{"compound": "As1 Sb1 Sc2", "space_group": "P4/mmm, #123", "method": "AM05", "D(E) averaged from about 0.2 eV below to about 0.2 eV above EF [states/eV per atom]": 0.149, "energy per atom referenced to the P63/mmc structure [meV atom⁻¹]": 58.18}
{"compound": "MgHf2C", "space_group": "R3m", "method": "HSE", "calculated Eg [eV]": 0.00}
{"compound": "Hf4 Mn1", "space_group": "Ibam, #72", "method": "PET-OMat-S (machine-learned potential)", "compression modulus [GPa]": 86}
{"compound": "niobia", "space_group": "C2/m, #12", "system": "+2.25% shear deformation between [100] and [010]", "method": "r²SCAN", "directionally averaged hole effective mass (harmonic mean) [m0]": 1.208, "elastic strain energy [meV atom⁻¹]": 0.999, "shear stress τ [GPa]": 0.838}
{"compound": "Li2 Mo1 Se4", "space_group": "Fd-3m, #227", "method": "B3PW91", "calculated Eg (direct) [eV]": 1.460}
{"compound": "As2 Ca2 Ge1", "space_group": "Cmc2_1, #36", "method": "PET-OMat-S (machine-learned potential)", "remark": "without LO-TO splitting", "maximum zone-center phonon frequency (no LO-TO splitting) [cm⁻¹]": 239}
{"compound": "Co4 Cu1 Pt5", "space_group": "P4/mmm, #123", "method": "HSE", "calculated Eg [eV]": 0.00}
{"compound": "Bi1 In1 S3", "space_group": "R3m, #160", "method": "rVV10", "mean atomic volume [Å3/atom]": 24.9}
{"compound": "BaGeV2O8", "space_group": "P-3m1", "method": "TASK", "remark": "doubtful", "CBM effective mass [m0]": 2.47}
{"compound": "Be1 Hg3 S4", "space_group": "P-43m, #215", "method": "DSH", "calculated Eg [eV]": 1.40}
{"compound": "Li2SrNb2O7", "space_group": "I4/mmm", "system": "+1% biaxial strain in the (001) plane", "method": "GGA-PBEsol", "mean atomic volume [Å3/atom]": 11.7, "experiment": "unstrained Li2SrNb2O7 (I4/mmm): volume = 11.76 Å³/atom (diffraction)"}
{"compound": "Co1 Cu1 Ti1 W1", "space_group": "Pm, #6", "method": "SevenNet-0 (machine-learned potential)", "remark": "doubtful: it relaxed to a cell whose proportions differ from the given one's by over 8%", "lowest optical phonon frequency at Γ (imaginary shown as negative) [cm⁻¹]": 69.28}